At the SG4 level, Ba1 Ca2 Cd1 In1 Zn2 [No. 160] shows a V/N of 29.0 A^3/atom.
According to AM05, Al1 Lu1 Te4 Zn1 [No. 82] has a hole effective mass (harmonic mean over directions) of 1.587 m0.
At the HSE06+D3(BJ) level, C4H5N3O5 [P-1] shows a V/N of 9.9 A^3/atom. As measured, it has a volume of 9.84 Å³/atom (170 K, diffraction).
According to MACE-MPA-0 (machine-learned potential), As2 Au1 Ga3 Se2 [No. 115] (remark: without LO-TO splitting) has a top zone-centre optical mode of 245 cm^-1.
At the PBEsol level, Sb8 Ti3 Y5 [No. 166] shows a calculated energy gap of 0.00 eV.
According to r²SCAN+rVV10, Ge1 In4 S1 Te6 [No. 164] has a cell length a of 4.186 Å, a c lattice constant of 23.32 Å, a density of 6.238 g/cc and a nearest-neighbor distance averaged over all atoms of 2.882 Å.
According to PET-MAD-S 1.6+D3(BJ) (machine-learned potential), C2H5NO2 [No. 144] (under 4 GPa pressure) has a V/N of 6.8 A^3/atom. In the lab, C2H5NO2 (P32) at ambient pressure shows a volume of 7.79 Å³/atom (173 K, diffraction).
At the MACE-MPA-0 (machine-learned potential) level, Hf1 Ni1 Si3 [No. 10] shows a V/N of 15.1 A^3/atom.
At the PBEsol+D3 level, Hg2 Mg1 Te6 Zn3 [No. 25] (under 2 GPa pressure) shows an electron band mass of 0.07 m0.
At the r2SCAN level, Ag1 Au2 Co2 Zn2 [No. 12] shows a DOS near EF (about ±0.2 eV) of 0.476 states/eV per atom, a spin polarization ratio near the Fermi energy of -41.94 %, a G_VRH of 38.94 GPa, an E_VRH of 106.6 GPa, a maximum spin magnetic moment on a single atom of 1.868 Bohr magnetons and a ν_VRH of 0.368.
According to r2SCAN, SnGe3Si10 [R3m] (-2% biaxial strain in the (0001) plane) has a cell length a of 3.848 Å, a c lattice constant of 68.32 Å, a density of 3.511 g/cc, a nearest-neighbor distance averaged over all atoms of 2.370 Å, a shortest Ge nearest-neighbour distance of 2.371 Å and a longest Ge–X distance (X = first-shell neighbor) of 2.518 Å.
At the r2SCAN level, Mg1 Pb1 S3 Sn1 [No. 156] shows a V/N of 23.0 A^3/atom.